Calculated properties

Crystal, Symmetry, Case, Theory, Remark, Result, measured
ordered K0.6Na0.4Cl, Immm, -, LDA, -, direction-averaged hole mass mh (harmonic mean) 1.764 mₑ, -
ordered Ge0.5Si0.5O2 (110), I41md, 4.3 Å film, LDA, -, E_vac − E_CBM 5.94 eV, -
WMoS3Se, Cm, "sheet, 2 layers", PBE+D3(BJ), doubtful, E_vac − E_CBM 4.65 eV, -
InGaO3, R32, "Mo replacing In (MoIn), 1 in 8", PBE, -, energy of substitution 0.67 eV, -
Mg2Zn4S3Te3, Cm, "(010) surface, 18.5 Å film", r²SCAN, -, E_vac − E_VBM 5.54 eV, -
MgAl2Se4, Fd-3m, -, PBEsol+U, -, average electron effective mass 0.36 mₑ, -
rock-salt PbSe, Fm-3m, -, r²SCAN, -, volume 29.3 A^3/atom, "volume = 28.45 Å³/atom (120 K, diffraction)"
TaWSi4 (010), Cmmm, 8.0 Å film, PBEsol, -, ⟨dNN⟩ 2.535 Å; geometric slab thickness excluding atomic radii 6.383 Å; minimum nearest-neighbour distance 2.514 Å, -